{"formula": "Hf₃WO₈", "sg": "No. 115", "xc": "LDA", "density of states within about 0.4 eV of the Fermi energy [states/eV per atom]": 0.322}
{"formula": "InGaSSe", "sg": "No. 31", "case": "(001) biaxial strain, ε = -2%", "xc": "r²SCAN", "maximum first-shell bond length around sulfur [Å]": 2.563, "(001) out-of-plane strain [%]": 0.658}
{"formula": "Ag₅Cu₃", "sg": "No. 10", "xc": "r²SCAN", "elastic Debye temperature θD [K]": 240.6}
{"formula": "Ta₄Pd₄AgAu₃", "sg": "No. 5", "xc": "PET-OMat-S (machine-learned potential)", "remark": "without LO-TO splitting", "highest-frequency Γ mode without LO–TO splitting [cm⁻¹]": 186}
{"formula": "LiCdCl₃", "sg": "No. 12", "xc": "r²SCAN+D3(BJ)", "remark": "doubtful", "hole eff. mass (directional harmonic avg.) [m₀]": 1.613}
{"formula": "Cu₆In₂SnSb", "sg": "No. 187", "xc": "r²SCAN-L", "density of states within about 0.2 eV of the Fermi energy [states/eV per atom]": 0.339}
{"formula": "Ni₂PdCuIn₂", "sg": "No. 156", "xc": "GGA-PBEsol", "density of states within about 0.2 eV of the Fermi energy [states/eV per atom]": 0.532}
{"formula": "wurtzite-derived Zn₂PN₃", "case": "uniaxial strain ∥ [100]: -1.2%", "xc": "r²SCAN", "computed band gap Eg [eV]": 3.18, "experiment": "unstrained Zn2PN3 (Cmc21): band gap = 3.8 eV (powder, 295 K, diffuse reflectance)"}
{"formula": "CoRu₂Al₂", "sg": "No. 44", "xc": "PET-OMat-S (machine-learned potential)", "Voigt–Reuss–Hill shear modulus [GPa]": 93.60, "E_Hill [GPa]": 240.6, "Poisson's ratio (Voigt–Reuss–Hill average)": 0.285, "longitudinal sound velocity vl (polycrystalline) [km s⁻¹]": 6.299, "transverse acoustic velocity vT in polycrystalline form [km s⁻¹]": 3.452, "elastic Debye temperature θD [K]": 483.4}
{"formula": "GaSH", "sg": "No. 38", "case": "cell parameters taken from GaSF", "xc": "HSE06+BSE", "electron–hole binding energy of the lowest direct excitonic state [eV]": 0.718, "energy of the first bright exciton [eV]": 3.303, "refractive index at λ = 589 nm from the Bethe–Salpeter equation": 2.353}
{"formula": "BaSr₂CdTe₄", "sg": "No. 10", "xc": "GGA-PBEsol", "theoretical density [g/cc]": 5.444, "average nearest-neighbor distance ⟨dNN⟩ [Å]": 3.195, "lattice constant a [Å]": 8.081, "b-axis length [Å]": 4.615, "lattice constant c [Å]": 8.155, "lattice parameter β (conventional cell) [degrees]": 110.3}
{"formula": "HfNbCPb", "sg": "No. 164", "xc": "r²SCAN", "density of states within about 0.2 eV of the Fermi energy [states/eV per atom]": 0.386}
{"formula": "FeZnPb2O6", "sg": "R3", "case": "+3% uniaxial strain along [0001]", "xc": "r²SCAN", "remark": "doubtful", "energy relative to the unstrained structure [meV per atom]": 41.13}
{"formula": "Co₅In₂Ni", "sg": "No. 160", "xc": "PET-OMat-S (machine-learned potential)", "atomic volume [Å^3/atom]": 13.8}
{"formula": "V₃Mn₄Ga", "sg": "No. 47", "xc": "GGA-PBEsol", "net magnetization [μ_B/atom]": 0.22}
{"formula": "In3Al2P2N2As", "sg": "Pm", "case": "+3% uniaxial strain along [001], other dimensions held", "xc": "HSE06", "remark": "doubtful: the k-points may have missed a band edge, or a crossing of bands", "computed lowest direct band-gap energy E_dir [eV]": 0.169}
{"formula": "Mn₂O₃ (manganese(III) oxide)", "sg": "No. 148", "case": "(0001) biaxial strain, ε = -3%", "xc": "r²SCAN", "lowest optical phonon frequency at Γ (imaginary shown as negative) [cm⁻¹]": -57.40}
{"formula": "CsScSe₂", "sg": "No. 15", "xc": "HSE06", "computed lowest direct band-gap energy E_dir [eV]": 3.110, "hole eff. mass (directional harmonic avg.) [m₀]": 1.409}
{"formula": "Sn2LaTaO6", "sg": "R-3", "xc": "r²SCAN", "elastic Debye temperature θD [K]": 275.1}
{"formula": "PtNi₇", "sg": "No. 187", "xc": "MACE-MPA-0 (machine-learned potential)", "atomic volume [Å^3/atom]": 11.6}
{"formula": "MnAu₃Ga", "sg": "No. 11", "case": "↑↓↑↓ spin stacking of (010) planes", "xc": "LDA", "net magnetization [μ_B/atom]": 0.00}
{"formula": "BiSc3O6", "sg": "R-3", "xc": "LDA", "computed lowest direct band-gap energy E_dir [eV]": 2.864}
{"formula": "Al₈C₂S₇O", "sg": "No. 8", "xc": "r²SCAN", "hole eff. mass (directional harmonic avg.) [m₀]": 1.181}
{"formula": "Ba₂PbTe₃", "sg": "No. 164", "case": "(0001) biaxial strain, ε = -2%", "xc": "HSE06", "lattice constant a [Å]": 4.763, "lattice constant c [Å]": 12.13, "theoretical density [g/cc]": 6.025, "average nearest-neighbor distance ⟨dNN⟩ [Å]": 3.387, "smallest first-neighbour distance of tellurium [Å]": 3.305, "maximum first-shell bond length around tellurium [Å]": 3.470}
{"formula": "Mn₃TeO₆ (manganese orthotellurate)", "sg": "No. 148", "xc": "PBEsol+DMFT", "largest local d moment surviving at long times in the paramagnet [Bohr magnetons]": 4.854, "instantaneous d-shell moment (maximum over sites) [Bohr magnetons]": 4.869}
{"formula": "Ru2CoAl", "sg": "P4/mmm", "xc": "PET-OMat-S (machine-learned potential)", "Voigt–Reuss–Hill shear modulus [GPa]": 92.82, "E_Hill [GPa]": 243.8, "second-order elastic constant C11 [GPa]": 365.4, "second-order elastic constant C12 [GPa]": 101.7, "second-order elastic constant C13 [GPa]": 180.6, "second-order elastic constant C33 [GPa]": 299.4}
{"formula": "CeHI₂", "sg": "No. 160", "xc": "mTASK", "computed band gap Eg [eV]": 0.42}
{"formula": "PtAg", "sg": "No. 59", "xc": "PET-OMAD-S (machine-learned potential)", "Voigt–Reuss–Hill shear modulus [GPa]": 33.63, "E_Hill [GPa]": 94.92, "Poisson's ratio (Voigt–Reuss–Hill average)": 0.411, "longitudinal sound velocity vl (polycrystalline) [km s⁻¹]": 3.740, "transverse acoustic velocity vT in polycrystalline form [km s⁻¹]": 1.452, "elastic Debye temperature θD [K]": 195.4}
{"formula": "Rb2KAg3Sb2", "sg": "R-3m", "case": "-2% biaxial strain in the (10-10) plane", "xc": "GGA-PBEsol", "remark": "doubtful", "me* [m₀]": 0.32}
{"formula": "CaMgSb", "sg": "No. 139", "case": "uniaxial strain ∥ [001]: -3%", "xc": "r²SCAN+rVV10", "density of states within about 0.2 eV of the Fermi energy [states/eV per atom]": 0.213}
{"formula": "Si3CSe8", "sg": "C2", "xc": "HSE06", "ΔEf [eV per atom]": -0.13}
{"formula": "Sc₂TiN₃", "sg": "No. 65", "xc": "HSE06", "ΔEf [eV per atom]": -1.98}